Computed values

Compound & Symmetry & Case & lab value & Theory & Remark & Result \\
\hline
ZrTiO$_{4}$ & No. 119 & (001) in-plane biaxial strain of +2% & unstrained ZrTiO4 (alloy, Pbcn): band gap 3.65 eV (diffuse reflectance at room temperature) & GW (G0W0@PBE) & - & calculated direct band gap 4.015 eV \\
open-framework Si (Si24) & - & - & smallest direct gap 1.39 eV (powder, optical absorption edge) & SCC-DFTB (tight binding) & - & calculated direct band gap 1.542 eV \\
Y$_{2}$O$_{3}$ & No. 164 & in the unit cell of La$_{2}$O$_{3}$ & unstrained Y2O3 (Ia-3): band gap 5.5 eV & HSE06@PBE & - & calculated direct band gap 4.875 eV \\
In6P5As & C222 & - & - & HSE06@PBE & - & calculated direct band gap 0.863 eV \\
GeSSe & - & sheet, +1.5% biaxial strain in its plane & - & LAK & - & calculated direct band gap 1.265 eV \\
CdZnTe$_{2}$ & No. 8 & (001) in-plane biaxial strain of -3% & - & HSE06@PBE & - & calculated direct band gap 1.627 eV \\
ZnPb$_{2}$HfO$_{5}$ & No. 156 & - & - & PBE & doubtful: the gap is so narrow that the bands may be crossed or inverted & calculated direct band gap 0.511 eV \\
monoclinic ZrO2 & P21/c & - & smallest direct gap 5.3 eV (monoclinic, electron energy loss spectroscopy) & LDA & - & calculated direct band gap 3.595 eV \\
Ba$_{2}$LaTaO$_{6}$ & No. 148 & - & - & revPBE+SOC & - & calculated direct band gap 3.782 eV \\
cobalt blue (CoAl$_{2}$O$_{4}$) & - & (001) in-plane biaxial strain of +3.6% & CoAl2O4 (Fd-3m): band gap 3.9 eV (powder, nanostructure, diffuse reflectance); unstrained CoAl2O4 (spinel, Fd-3m): ordered moment 2.4 μB (powder, for Co, 1.6 K, zero-field 59Co NMR with measured hyperfine coupling) & HSE06 & - & calculated direct band gap 5.182 eV; maximum local spin moment 2.522 μ_B \\
GeSi$_{2}$N$_{4}$ & No. 11 & uniaxial strain ∥ [010]: +1.6% & - & HSE06@PBE & - & calculated direct band gap 5.308 eV \\
Ca2TiSiO6 & P4/mmm & +1% uniaxial strain along [110] & - & GW (G0W0@PBE) & - & calculated direct band gap 4.255 eV \\